{"formula": "orthorhombic gold copper gallium telluride (AuCu2GaTe4)", "sg": "Fmm2, orthorhombic", "xc": "DFT-HSE06", "theoretical energy band gap [eV]": 0.00}
{"formula": "Kr", "sg": "P63/mmc", "case": "at 2 GPa", "xc": "HSEsol", "theoretical energy band gap [eV]": 8.67, "experimental value": "Kr (Fm-3m) at ambient pressure: band gap = 11.6 eV (exciton series limit in absorption and reflection)"}
{"formula": "trigonal Pb2In2S3Po2", "sg": "P-3m1, trigonal", "case": "biaxially strained by +1.6% in the (0001) plane", "xc": "BEEF-vdW", "remark": "doubtful: the gap is so narrow that the bands may be crossed or inverted", "theoretical energy band gap [eV]": 0.07}
{"formula": "trigonal Hf2ZrSiC4", "sg": "P3m1, trigonal", "case": "P3m1 site ordering, fraction of unlike pairs = 30%", "xc": "RS-DDH+SOC", "theoretical energy band gap [eV]": 1.55}
{"formula": "orthorhombic intermetallic Pd6AuCu2Sn3", "sg": "Pmmm, orthorhombic", "case": "biaxially strained by -2.25% in the (010) plane", "xc": "DFT-HSE06", "theoretical energy band gap [eV]": 0.00}
{"formula": "triclinic C10H14O4Pt", "sg": "P-1, triclinic", "case": "biaxially strained by -1% in the (001) plane", "xc": "DFT-HSE06", "theoretical energy band gap [eV]": 3.49}
{"formula": "Cs2AuBi", "sg": "Cmcm", "case": "-1.5% biaxial strain in the (100) plane", "xc": "M11", "theoretical energy band gap [eV]": 5.15}
{"formula": "trigonal magnesium cadmium mercury selenide (MgCdHg2Se4)", "sg": "P3m1, trigonal", "xc": "r2SCANh", "theoretical energy band gap [eV]": 0.60}
{"formula": "monoclinic ordered Ta0.5Nb0.5C", "sg": "Pm, monoclinic", "xc": "WC", "theoretical energy band gap [eV]": 0.00}
{"formula": "orthorhombic CS2", "sg": "Pnma, orthorhombic", "xc": "HSE06+D3", "theoretical energy band gap [eV]": 4.16}
{"formula": "orthorhombic Rb4F3Br", "sg": "Pmmm, orthorhombic", "case": "keeping the Cs4F3Br lattice", "xc": "DFT-PBEsol", "theoretical energy band gap [eV]": 4.14}
{"formula": "tetragonal intermetallic MgZrRuRh", "sg": "P-42m, tetragonal", "xc": "BEEF-vdW", "theoretical energy band gap [eV]": 0.00}
{"formula": "CdWSe4", "sg": "P2/c", "xc": "HSEsol", "theoretical energy band gap [eV]": 0.00}
{"formula": "C4F12O5Sb2", "sg": "C2/c", "case": "at 1 GPa", "xc": "HSE06+D3(BJ)", "theoretical energy band gap [eV]": 6.28}
{"formula": "Sr2VS4", "sg": "I4/mmm", "xc": "DFT-HSE06", "theoretical energy band gap [eV]": 0.00}
{"formula": "tetragonal intermetallic InBi", "sg": "P4/nmm, tetragonal", "case": "biaxially strained by +3% in the (100) plane", "xc": "DFT-r2SCAN", "theoretical energy band gap [eV]": 0.00}